At the r2SCAN level, Eu3InO in Pm-3m shows a calculated E_gap of 0.00 eV.
According to r2SCAN+rVV10, the (201) surface of InAs2Te in #123 (remark: perhaps lowered by a distortion) has a surface energy of 0.14 J/m^2.
At the r2SCAN level, the (113) surface of MnCoAl5 in #123 shows a surface energy of 1.48 J/m^2.
At the r2SCAN level, the (310) surface of S12A7 in #82 (remark: perhaps lowered by a distortion) shows a surface energy of 1.11 J/m^2.
At the a fit to the RPA's screening (on r2SCAN's bands) level, BaSr4O5 in C2/m shows a range-separation parameter μ of 1.37 Å⁻¹.
According to r2SCAN, Y3Au7Si4 in C2/m has a mass density of 11.18 g/cm³, an energy relative to the most stable decomposition products of 27 meV/atom, a cohesive energy of 4.56 eV atom⁻¹ and a total DOS at the Fermi energy of 0.28 per eV per atom.
According to r2SCAN, interstitial F in Rh2As in Pnma has a V(host + one F atom) − V(host) of 19.7 Å^3 and a net spin moment change of the simulation cell after inserting one fluorine atom of 0.00 Bohr magnetons.
According to r2SCAN, wurtz-stannite Ag2CdGeS4 has a lowest energy change on exchanging the positions of two dissimilar atoms of 0.20 eV.
At the r2SCAN level, the (20-21) surface of Sc6Ga2O in #164 shows a r2SCAN energy change on adsorption of H2 without dissociation of -0.21 eV.
According to r2SCAN, Lu8Y7MoO18(O2)7 in #8 has a shear modulus of elasticity of 53 GPa and an elastic modulus (E) of 143 GPa.
At the r2SCAN+U+rVV10 level, monoclinic zinc molybdate shows a volume per atom of 10.8 Å³/atom. Experimentally, ZnMoO4 (P-1) has a volume of 14.27 Å³/atom (diffraction).
According to r2SCAN, the (310) surface of PbLa3I3 in #214 has a workfunction of 2.90 eV.
At the r2SCAN level, the (110) surface of CsCl-type RhIn (remark: on (110), next to Rh) shows a kinetic barrier to dissociative adsorption of CH4 gas with the r2SCAN meta-GGA of 0.87 eV, a r2SCAN saddle-point energy for CH4 dissociation of 0.87 eV and an energy of dissociatively adsorbed CH4 with adjacent fragments, using the r²SCAN functional of 0.47 eV.
At the HSE06 level, HoPO4 in P21/c shows a ΔEf of -3.14 eV atom⁻¹. Measurements on HoPO4 (I41/amd) find a formation enthalpy of -1972 kJ/mol, or -3.406 eV/atom (powder, 298.15 K, oxide-melt solution calorimetry).
According to r2SCAN, LuFe4B in #191 has a volume per atom of 12.7 Å³/atom.
According to r2SCANh, Y12Bi3AsO28 in #12 has a ΔEf of -3.04 eV atom⁻¹.
At the r2SCAN level, CuCd2GaTe4 in #121 (temperature: 300, carriers: holes, doping: 19) shows an AMSET p-type PF_best/PF_worst at 300 K and the optimal doping for the best axis of 1.1, a dimensionless figure of merit at 300 K, optimized over hole concentration, for an assumed phonon thermal conductivity of 0.50, a hole deformation potential Ξh of 2.0 eV and an ε∞ (AMSET input) of 9.5.
At the G0W0 from r2SCAN, before the exciton level, indium niobate in #13 shows a calculated G₀W₀ quasiparticle gap (excitonic effects neglected) of 5.06 eV.
At the r2SCAN level, Pd6Au3Ga in #11 shows a volume per atom of 15.6 Å³/atom.
According to HSE06, sodium diuranate in #12 has a calculated E_gap of 3.63 eV.
According to the study of a defect (r2SCAN, against HSE06's band edges), a lithium interstitial defect (Li_i) in Ca4Ta2O9 in #165 has a mid-gap defect formation energy in the most favourable chemical-potential limit of -0.15 eV and an interstitial E_f at EF = Eg/2 (elemental chemical potential) of -0.94 eV.
At the r2SCAN level, the (11-20) surface of Zr5Sn3Si in P63/mcm shows a workfunction of 4.04 eV.
According to r2SCAN+rVV10, zinc blende manganese telluride has a ΔEf of -0.54 eV atom⁻¹. In the lab, MnTe (P63/mmc) shows a formation enthalpy of -26.6 kcal/mol (298 K, calorimetry).
At the r2SCAN level, AgAl16Ti7O40 in #42 shows a ΔEf of -3.11 eV atom⁻¹.
At the the study of doping limits (r2SCAN, against HSE06's band edges) level, TiGe2O6 in #162 shows a p-type dopability limit above the valence band edge of 1.33 eV and an n-type pinning energy below the CBM of 0.13 eV.
According to r2SCAN, the (112) surface of Nb2CuSi2 in #71 has a surface energy of 1.93 J/m^2.
According to r2SCAN, Y3AgN in #63 has a volume per atom of 21.9 Å³/atom.
At the r2SCAN level, the (130) surface of ordered ZnTe0.2Se0.8 in #82 shows a surface energy of 0.53 J/m^2.
According to r2SCAN+rVV10, Ni5SbTe2 in #139 has a specific surface energy of the easiest face in its most favourable termination of 0.26 J/m^2 and a work function ϕ of the energetically favoured termination of the easiest-to-form crystal face of 4.38 eV.
According to r2SCAN+U, Ba2ScMoO6 in #139 has a mass density of 6.17 g/cm³ and an energy relative to the most stable decomposition products of -6 meV/atom.
At the HSE06 level, CdGa4Sb4Se in #8 shows a total magnetic moment per atom of 0.00 μ_B/atom.
At the r2SCAN, without spin-orbit coupling, averaged at 300 K, over all directions level, Mg3Nb6O11 in #164 shows an average effective mass of holes of 2.11 m0.